DFT results

tetragonal strontium thioaluminate (I422, #97), at the lattice parameters of BaAl2S4
functional: evGW@r2SCAN
calculated minimum direct energy gap: 5.784 eV

tetragonal magnesium indium aluminum selenide MgInAlSe4 (I-4, #82), (110) in-plane biaxial strain of +1.5%, no out-of-plane cell relaxation
functional: HSE06
calculated minimum direct energy gap: 2.766 eV

N (C2221), at 2 GPa
functional: r2SCAN+D3(BJ)-ATM
calculated minimum direct energy gap: 7.752 eV
experiment: N2 (Pa-3): optical gap 8.5 eV (film, 6 K, VUV absorption)

monoclinic Sr2PtTeO6 (C2/m, #12)
functional: mBJ
calculated minimum direct energy gap: 2.421 eV

rhombohedral Ge3Si (R3m, #160), +1% equibiaxial strain in (0001)
functional: r2SCAN
calculated minimum direct energy gap: 0.485 eV

Rb2SeI4 (I4/mmm), on the lattice of K2SeI4
functional: AK13
calculated minimum direct energy gap: 2.096 eV

tetragonal GaAl6BN8 (P-4m2, #115), +1% equibiaxial strain in (001)
functional: r2SCAN
calculated minimum direct energy gap: 3.694 eV

trigonal potassium calcium bismuth iodide KCaBiI6 (P312, #149)
functional: DD-PBE0
calculated minimum direct energy gap: 4.377 eV

zinc-blende ZnS (F-43m, #216), -2% equibiaxial strain in (111)
functional: HSE06
calculated minimum direct energy gap: 3.431 eV
experiment: unstrained ZnS (zincblende, F-43m): band gap 3.66 eV (300 K, direct)

rhombohedral Sb4SSe3Te2 (R3m, #160)
functional: DD-RSH-CAM+SOC
calculated minimum direct energy gap: 0.352 eV

Cs2TeCl4I2 (I4/mmm), at 1.5 GPa
functional: HSE06
calculated minimum direct energy gap: 2.397 eV

tetragonal tungsten(VI) oxide (P4/ncc, #130), +3% [110] uniaxial strain
functional: PBEsol
calculated minimum direct energy gap: 0.545 eV
experiment: unstrained WO3 (P21/c): smallest direct gap 3.5 eV (direct optical gap, photoelectrochemical)

trigonal Sn2TiS3Se3 (P3m1, #156), under 1 GPa
functional: HSE06
calculated minimum direct energy gap: 1.067 eV

MgGeSe2 (P63mc)
functional: r2SCAN
calculated minimum direct energy gap: 2.163 eV

orthorhombic Ga3Al2AsSb4 (Imm2, #44), -0.75% [010] uniaxial strain
functional: GW (G₀W₀@HSE06)
calculated minimum direct energy gap: 1.290 eV

monoclinic KNaMg2Ge4O10F2 (C2/m, #12)
functional: HSE06
calculated minimum direct energy gap: 5.370 eV

trigonal Pb6STe5 (P-3m1, #164)
functional: HISS+SOC
calculated minimum direct energy gap: 0.240 eV

rhombohedral indium gallium antimonide InGa4Sb5 (R3m, #160), under 4.5 GPa
functional: HSE06
calculated minimum direct energy gap: 0.856 eV

famatinite-type In3GaAs4 (I-42m, #121)
functional: HSE06
calculated minimum direct energy gap: 0.535 eV
experiment: In3GaAs4 (alloy, F-43m): band gap 0.57 eV (13 K, photoluminescence)

monoclinic cesium potassium silver antimonide CsKAgSb (P21/m, #11), -2.4% equibiaxial strain in (001)
functional: WC
calculated minimum direct energy gap: 1.060 eV

β′-MoO3 (P21/c), +6.75% shear strain between [010] and [001]
functional: optB88-vdW
calculated minimum direct energy gap: 1.640 eV
experiment: MoO3 (orthorhombic alpha-MoO3, Pnma): smallest direct gap 3.2 eV (nanostructure, diffuse reflectance spectroscopy)

orthorhombic Mg2SnGeN4 (Pmn21, #31), -0.5% [100] uniaxial strain
functional: HSE06
calculated minimum direct energy gap: 2.793 eV
strain energy E_s: 0.258 meV per atom
axial stress under uniaxial loading (tensile positive): -1.295 GPa

monoclinic Cs3Bi3Te2SSe3 (Cm, #8)
functional: HISS
calculated minimum direct energy gap: 1.881 eV
VRH shear modulus G: 15.29 GPa
modulus of elasticity (Hill average): 38.56 GPa
Poisson's ratio (Voigt–Reuss–Hill average): 0.261
longitudinal wave velocity of the polycrystalline aggregate: 2.807 km/s
transverse elastic wave velocity in the polycrystal: 1.597 km/s

orthorhombic scandium indium zinc selenide ScInZnSe3 (Cmcm, #63)
functional: AM05
calculated minimum direct energy gap: 1.131 eV